Simulation summary

When Pb3SeTe2 [P-3m1] is calculated with r²SCAN (remark: without LO-TO splitting), the ω_max(Γ) is 131 cm-1.
When zinc diphosphide [I4_122] is calculated with LDA, the computed minimum direct energy gap is 1.924 eV. In the lab, ZnP2 (P41212) shows a smallest direct gap of 2.46 eV (optical spectra).
We ran GGA-PBEsol on RbK2LaCl6 [R3] and found that its computed bandgap energy is 4.85 eV.
We ran GGA-PBEsol on ordered InAs0.6Sb0.4 [I-4m2] (remark: without LO-TO splitting) and found that its ω_max(Γ) is 208 cm-1.
We ran r2SCAN+D3(BJ) on HfZrTiTeO5 [P1] and found that its formation energy per atom is -2.96 eV atom⁻¹.
We ran GGA-PBEsol on Cu6MgAl [Fm-3m] and found that its cell volume per atom is 12.3 Å3/atom.
When Sr2TeBr2 [R-3m] (+2.25% uniaxial strain along [0001], other dimensions held) is calculated with HSE06+D3, the lowest optical phonon frequency at Γ (imaginary shown as negative) is 51.63 cm-1.
We ran AM05 on TiAl [Fd-3m] and found that its net magnetization is 0.57 μB/atom.
When Ag3NbSeTe3 [R3m] is calculated with AM05, the cell volume per atom is 26.2 Å3/atom.
When Nb2IrPt5 [I4/mmm] (under uniaxial strain of -3% in the [100] direction) is calculated with HSE (remark: without LO-TO splitting), the ω_max(Γ) is 199 cm-1.
When BaLiN [I4mm] is calculated with GGA-PBEsol, the computed minimum direct energy gap is 0.973 eV.
We ran GGA-PBEsol on Fe3Si4 [I4/mmm] and found that its formation energy per atom is -0.47 eV atom⁻¹.
We ran EAM (force field) on TiPd2 [I4/mmm] (under uniaxial strain of +1% in the [100] direction) (remark: without LO-TO splitting) and found that its ω_max(Γ) is 232 cm-1.
When CuAg3In [Cm] is calculated with r2SCAN+D4, the electronic DOS in a window of about ±0.4 eV centered on the Fermi energy is 0.274 states/eV per atom and the E_mix (ref. Ag4In and Cu4In, both I4/m) is 53.73 meV atom⁻¹.
When HfTiSe2Te2 [P3m1] (+2% biaxial strain in the (0001) plane, other dimensions held) is calculated with PBEsol+DMFT, the largest screened d-shell local moment in the paramagnetic phase is 0.118 μ_B, the highest instantaneous on-site magnetic moment of the d electrons is 1.482 μ_B and the quasiparticle mass enhancement factor m*/mb is 1.128.
When Ca4Cd4Si3Ge [I4mm] is calculated with HSE, the computed bandgap energy is 0.00 eV.